{"formula": "AuHgH3", "sg": "Pm-3m", "xc": "PET-MAD-S 1.6 (machine-learned potential)", "volume [Å^3/atom]": 11.4}
{"formula": "Au4PbSiSb4", "sg": "Amm2", "xc": "MACE-MPA-0 (machine-learned potential)", "volume [Å^3/atom]": 26.5}
{"formula": "AuSbSn2", "sg": "P-3m1", "xc": "DFT (PBE)", "volume [Å^3/atom]": 27.4}
{"formula": "TiMnRh6", "sg": "P63/mmc", "xc": "DFT (PBE)", "volume [Å^3/atom]": 14.0}
{"formula": "LuInScAlO6", "sg": "R3", "xc": "MACE-MPA-0 (machine-learned potential)", "volume [Å^3/atom]": 11.7}
{"formula": "RuCuAl2", "sg": "Cmmm", "case": "-0.5% biaxial strain in the (100) plane", "xc": "PET-MAD-S 1.6 (machine-learned potential)", "volume [Å^3/atom]": 13.0}
{"formula": "cubic perovskite PbHfO3", "expt.": "PbHfO3 (Pbam): volume 13.97 Å³/atom (diffraction)", "xc": "DFT (r2SCAN)", "remark": "doubtful", "volume [Å^3/atom]": 14.0}
{"formula": "cubic perovskite PbTiO3", "expt.": "PbTiO3 (P4mm): volume 12.67 Å³/atom (158 K, diffraction)", "xc": "DFT (LDA)", "volume [Å^3/atom]": 11.7}
{"formula": "CdAg2Sn", "sg": "F-43m", "xc": "DFT (PBE)", "volume [Å^3/atom]": 21.4}
{"formula": "CuCoPtNi", "sg": "Pmmm", "case": "+0.75% biaxial strain in the (100) plane", "xc": "DFT (LDA)", "volume [Å^3/atom]": 11.6}
{"formula": "Ti4HfCN4", "sg": "R3m", "xc": "PET-MAD-S 1.6 (machine-learned potential)", "volume [Å^3/atom]": 10.1}
{"formula": "BAl3Sb4", "sg": "Pmm2", "case": "at 4.5 GPa", "xc": "CHGNet 0.3.0 (machine-learned potential)", "volume [Å^3/atom]": 23.1}
{"formula": "Co3Fe", "sg": "Pm-3m", "xc": "DFT (LDA)", "remark": "not the ground state", "volume [Å^3/atom]": 9.7}
{"formula": "MgZn5O6", "sg": "P31m", "case": "-1% biaxial strain in the (10-10) plane", "xc": "DFT (LDA)", "volume [Å^3/atom]": 11.2}
{"formula": "rock-salt BaS", "sg": "Fm-3m", "case": "+2% uniaxial strain along [001]", "expt.": "unstrained BaS (Fm-3m): volume 32.58 Å³/atom (diffraction)", "xc": "DFT (PBEsol)", "volume [Å^3/atom]": 32.4}
{"formula": "CuS", "sg": "P4_2/mmc", "case": "-0.8% uniaxial strain along [100]", "expt.": "unstrained CuS (P63/mmc): volume 17.01 Å³/atom (diffraction)", "xc": "MACE-MPA-0 (machine-learned potential)", "volume [Å^3/atom]": 17.9}